Formula, Symmetry, Case, measured, Theory, Remark, Result
β-strontium cyanamide, -, -0.8% (0001) biaxial strain, -, DFT-LDA, -, CBM effective mass 0.55 m_0
2H-zinc selenide, -, under 2 GPa, "ZnSe (zincblende, F-43m) at ambient pressure: highest zone-centre phonon 207 cm⁻¹ (Raman scattering)", DFT (PBEsol), without LO-TO splitting, top zone-centre optical mode 225 cm^-1
antifluorite sodium selenide, "Fm-3m, cubic", under 2 GPa, -, PBEsol+SOC, -, harmonic mean of the directional hole effective masses 0.703 m_0
rock-salt potassium bromide, -, -, volume 35.69 Å³/atom (diffraction), DFT (PBEsol), -, average volume per atom 34.8 Å^3/atom
mercuric fluoride, "Fm-3m, cubic", -, -, PBE+SOC, -, CBM effective mass 0.27 m_0
copper(I) bromide, "P6_3mc, hexagonal", fixed CuCl cell, unstrained CuBr (F-43m): band gap 3.07 eV, r2SCAN0, -, calculated smallest valence-to-conduction band gap at the same k-point 3.523 eV
ZrC2, P6/mmm, -, -, WC, -, calculated energy band gap 0.00 eV
rock-salt strontium sulfide, "Fm-3m, cubic", +1% uniaxial deformation along [001], unstrained SrS (Fm-3m): volume 27.27 Å³/atom (diffraction), DFT (PBEsol), -, average volume per atom 26.8 Å^3/atom
Sb2AlP3, "I-4m2, tetragonal", -, -, DFT-LDA, -, lowest optical phonon frequency at Γ (imaginary shown as negative) -36.76 cm^-1
platinum, "Fm-3m, cubic", -3% (001) biaxial strain, unstrained Pt (Fm-3m): volume 15.09 Å³/atom (diffraction), EAM (force field), -, average volume per atom 14.9 Å^3/atom
rock-salt calcium sulfide, -, "uniaxial strain ∥ [001]: +2.4%, transverse dimensions constant", -, WC, doubtful, CBM effective mass 0.41 m_0
rubidium hexafluoronickelate(IV), "Fm-3m, cubic", -, -, DFT (PBEsol), without LO-TO splitting, top zone-centre optical mode 635 cm^-1
ordered In0.5Al0.5P0.5As0.5, "P3m1, trigonal", -, -, AM05, -, average volume per atom 24.2 Å^3/atom
ordered La3Al0.5In0.5N, "Fm-3m, cubic", -, -, PET-OMAD-S (machine-learned potential), -, formation energy from the elements -0.81 eV per atom
NaLiO, "F-43m, cubic", -, -, PET-OMAD-S (machine-learned potential), doubtful: the cell and its end members may not have kept one structure, energy relative to the composition-weighted average of Li2O and Na2O in their Fm-3m forms 149.1 meV atom⁻¹
B20 ruthenium monosilicide, -, -, -, PET-OMAD-S (machine-learned potential), -, modulus of rigidity (Hill average) 90.76 GPa; Hill Young's modulus EH 237.0 GPa; elastic tensor component C11 285.2 GPa; elastic tensor component C12 162.5 GPa; elastic tensor component C44 118.0 GPa; νH 0.306